{"formula": "Be3Cd3S5Se", "sg": "#156", "xc": "DFT-r2SCAN", "mh* (harmonic average over directions) [mₑ]": 0.641}
{"formula": "corundum-type indium oxide", "case": "+1.5% biaxial strain in the (11-20) plane", "xc": "DFT-r2SCAN", "V/N [Å³/atom]": 13, "expt.": "unstrained In2O3 (R-3c): volume = 12.61 Å³/atom (diffraction)"}
{"formula": "NiCo5", "sg": "#10", "xc": "BEEF-vdW", "near-Fermi-level density of states (DOS, window half-width ≈ 0.2 eV) [states/eV per atom]": 1.123, "spin polarisation near the Fermi level [%]": -75.22, "largest atomic spin magnetic moment [μ_B]": 1.686}
{"formula": "CdScS2", "sg": "#166", "xc": "DFT-HSE06", "second-order elastic constant C13 [GPa]": 18.49, "second-order elastic constant C33 [GPa]": 65.87, "second-order elastic constant C44 [GPa]": 6.91, "Poisson's ratio νH in the Hill approximation": 0.325, "isotropic aggregate VP [km/s]": 3.894, "vt (polycrystal) [km/s]": 1.983}
{"formula": "HfNb2O7", "sg": "#205", "xc": "PET-OMAD-S+D3(BJ) (machine-learned potential)", "Voigt–Reuss–Hill shear modulus [GPa]": 23.05, "aggregate Young's modulus Y (VRH) [GPa]": 59.26, "second-order elastic constant C11 [GPa]": 89.90, "second-order elastic constant C12 [GPa]": 24.12, "second-order elastic constant C44 [GPa]": 18.11, "Poisson's ratio νH in the Hill approximation": 0.285}
{"formula": "Hf4NiSi", "sg": "#97", "xc": "N12-SX", "near-Fermi-level density of states (DOS, window half-width ≈ 0.2 eV) [states/eV per atom]": 0.671}
{"formula": "ScPS", "sg": "#129", "xc": "PET-OMat-S (machine-learned potential)", "V/N [Å³/atom]": 17}
{"formula": "Fe2AgAl3", "sg": "#123", "xc": "DFT-PBEsol", "V/N [Å³/atom]": 13}
{"formula": "GeSn6C", "sg": "#156", "case": "+1.2% biaxial strain in the (0001) plane", "xc": "PET-MAD-S 1.6 (machine-learned potential)", "remark": "without LO-TO splitting", "highest optical phonon frequency at Γ [cm-1]": 540}
{"formula": "RbLiTe", "sg": "#187", "xc": "DFT-PBEsol", "calculated density [g/cc]": 3.649, "⟨dNN⟩ [angstrom]": 3.072, "a [angstrom]": 4.723, "c-axis lattice parameter [angstrom]": 5.182, "average of the 3 shortest interatomic distances from the Te site [angstrom]": 2.727}
{"formula": "orthorhombic SrCuO2", "case": "-2% biaxial strain in the (010) plane", "xc": "DFT-r2SCAN", "strain energy per atom [meV per atom]": 6.107, "average in-plane stress (σxx + σyy)/2 (tensile > 0) [GPa]": -3.488}
{"formula": "ordered InP0.5As0.25Sb0.25", "sg": "#160", "xc": "PET-OMat-S (machine-learned potential)", "formation energy from the elements [eV per atom]": -0.2}
{"formula": "MgGa2Te4", "sg": "#82", "xc": "DFT-r2SCAN", "remark": "without LO-TO splitting", "highest optical phonon frequency at Γ [cm-1]": 253}
{"formula": "CsRb4AgO2Te", "sg": "P4/mmm", "xc": "DFT-PBEsol", "second-order elastic constant C44 [GPa]": 5.79, "Γ-point frequency of the computational cell's topmost phonon branch [cm-1]": 527.5, "energy of mixing ΔE_mix (reference states: Cs5AgO2Te and Rb5AgO2Te, both in space group P4/mmm) [meV per atom]": 0.227, "Poisson's ratio νH in the Hill approximation": 0.310, "isotropic aggregate VP [km/s]": 2.910, "vt (polycrystal) [km/s]": 1.526}
{"formula": "Pt2Mo-type MoNi2", "sg": "Immm", "xc": "DFT-PBEsol", "softest optical mode frequency at q = 0 (negative if unstable) [cm-1]": 160.6}
{"formula": "ordered Mg0.25Hg0.5Zn0.25S", "sg": "#156", "xc": "MS-PBEl", "calculated band-gap energy [eV]": 0.7}
{"formula": "V8Au", "sg": "#139", "case": "-2% biaxial strain in the (001) plane", "xc": "PET-OMat-S (machine-learned potential)", "softest optical mode frequency at q = 0 (negative if unstable) [cm-1]": 116.3}
{"formula": "zinc-blende BP", "sg": "F-43m", "case": "+4.5% shear strain between [001] and [110]", "xc": "RS-DDH", "calculated band-gap energy [eV]": 1.6, "expt.": "unstrained BP (F-43m): band gap = 2.1 eV (indirect)"}
{"formula": "ruthenium diboride", "sg": "#59", "case": "-0.5% biaxial strain in the (100) plane", "xc": "DFT-HSE06", "remark": "without LO-TO splitting", "highest optical phonon frequency at Γ [cm-1]": 858}
{"formula": "PbSiC", "sg": "#44", "xc": "rMS-RPBEl", "V/N [Å³/atom]": 19}
{"formula": "scheelite-type silver pertechnetate", "xc": "DFT-PBEsol", "bulk modulus K [GPa]": 51}
{"formula": "Zr3S3Se2Te", "sg": "#156", "case": "-2.4% biaxial strain in the (0001) plane, other dimensions held", "xc": "rVV10", "softest optical mode frequency at q = 0 (negative if unstable) [cm-1]": 24.57}
{"formula": "MoRuSi", "sg": "#107", "xc": "DFT-HSE06", "calculated band-gap energy [eV]": 0.0}
{"formula": "ordered Ba0.75Ca0.25Te", "sg": "#65", "case": "-1% biaxial strain in the (001) plane", "xc": "r²SCAN0", "calculated smallest valence-to-conduction band gap at the same k-point [eV]": 3.107}
{"formula": "TaTiSi", "sg": "#139", "xc": "DFT-r2SCAN", "a [angstrom]": 3.610, "c-axis lattice parameter [angstrom]": 14.31, "calculated density [g/cc]": 9.146, "⟨dNN⟩ [angstrom]": 2.608, "mean nearest-neighbour (NN) distance of titanium for a coordination number of 8 [angstrom]": 2.592}
{"formula": "Sr3Y2O6", "sg": "#139", "case": "on the lattice of Sr3Sc2O6", "xc": "TASK", "calculated band-gap energy [eV]": 5.1}
{"formula": "Ga4Al2As5P", "sg": "#8", "xc": "HISS", "calculated band-gap energy [eV]": 2.2}
{"formula": "ScCoFeGe2", "sg": "#119", "case": "-0.75% biaxial strain in the (001) plane", "xc": "rMS-RPBEl", "near-Fermi-level density of states (DOS, window half-width ≈ 0.2 eV) [states/eV per atom]": 0.522, "strain energy per atom [meV per atom]": 1.403, "average in-plane stress (σxx + σyy)/2 (tensile > 0) [GPa]": -1.625}
{"formula": "MnInGaTe4", "sg": "#82", "case": "on the lattice of MgInGaTe4", "xc": "DFT-HSE06", "calculated band-gap energy [eV]": 1.7}
{"formula": "CsBeAs", "sg": "#129", "xc": "WC", "formation energy from the elements [eV per atom]": -0.3}
{"formula": "Pb2ZnO2I2", "sg": "#12", "xc": "DFT (LDA)", "bulk modulus K [GPa]": 42}
{"formula": "LiNbPtZn", "sg": "#216", "xc": "revM11", "calculated smallest valence-to-conduction band gap at the same k-point [eV]": 5.592}